According to GGA-PBEsol, Ca2TiSnO6 (Pmm2) (at 4 GPa) (remark: doubtful) has a hole mass (harmonic mean over directions) of 1.545 m_e.
According to CHGNet 0.3.0 (machine-learned potential), GaO3Sc (No. 8) (-2.4% biaxial strain in the (010) plane) has a volume of 11 Å³ per atom.
According to r²SCAN, Ge2Sn (P3m1) has a density of states within about 0.2 eV of the Fermi level of 0.038 states/eV per atom.
At the GGA-PBEsol level, layered LiO2Ti (No. 166) (+1.6% uniaxial strain along [1-100]) shows a volume of 9 Å³ per atom.
According to r2SCAN+D3(BJ), antimonselite (Sb2Se3) (+1% biaxial strain in the (100) plane) has a volume of 28 Å³ per atom. As measured, unstrained Sb2Se3 (Pnma) has a volume of 27.09 Å³/atom (diffraction).
At the r2SCAN+SOC level, ScRuZn2 (Fm-3m) shows a volume of 15 Å³ per atom.
At the LDA level, Al3NP2 (No. 156) (-1.5% biaxial strain in the (0001) plane) shows a computed band gap of 0.0 eV.
According to GGA-PBE, ScGe2NbO6 (Amm2) has a longest distance from Nb to its first shell of neighbours of 2.020 Å.